crystal, space group, method, formation energy [eV/atom], experiment
Cu1 Lu1 S2, "P3m1, trigonal", r²SCAN, -1.56, -
As2 Li9 Sb1, "R-3m, rhombohedral", HSE06, -0.68, -
OsBeSi, I4mm, r²SCAN, -0.51, -
Cs4Li2Pr4Bi5, P-3m1, r²SCAN, -0.80, -
Bi5 I5 S3 Se2, "Cm, monoclinic", r²SCAN, -0.47, "BiS0.6Se0.4I (alloy, Pnma): formation enthalpy = -111.6 kJ/mol, or -0.3856 eV/atom (298 K, EMF of concentration cells)"
B2 Ho3 Ru7, "R-3m, rhombohedral", PBE, -0.34, -
B1 Hf2 Ir4 Os2, "Imm2, orthorhombic", r²SCAN, -0.73, -
CrVO4 (chromium vanadate), "Pna21, orthorhombic", r2SCAN+U, -2.32, -
F6 K2 Li1 Mn1, "I4/mmm, tetragonal", r2SCAN+U, -3.05, -
Li1 Te2 Y1, "P-3m1, trigonal", r²SCAN, -1.52, -
Br5 Pt2 Rb1, "C2/c, monoclinic", r2SCAN+rVV10, -0.64, -
As1 Cu1 Ti1, "Pnma, orthorhombic", r²SCAN, -0.57, -